[PBE] tetragonal SiS2 [I-42d] (remark: without LO-TO splitting): highest phonon wavenumber at q = 0 (without LO–TO splitting) = 529 cm^-1; vs experiment: SiS2 (bulk chain structure of edge-sharing tetrahedra, Ibam): highest zone-centre phonon 630 cm⁻¹ (Raman)
[PBE] TaZrTiS₆, sheet: mean nearest-neighbour distance = 2.475 Å, vertical height h between the lowest and highest atoms = 2.952 Å, a-axis length = 6.042 Å, ⟨d⟩ from the Ta site to its 6 NNs = 2.474 Å
[r2SCAN] Al2PSb [R3m], at 2 GPa (remark: without LO-TO splitting): highest phonon wavenumber at q = 0 (without LO–TO splitting) = 432 cm^-1
[PBE0@PBE] Mg₂SnGeO₄ [Cm]: calculated minimum direct energy gap = 3.948 eV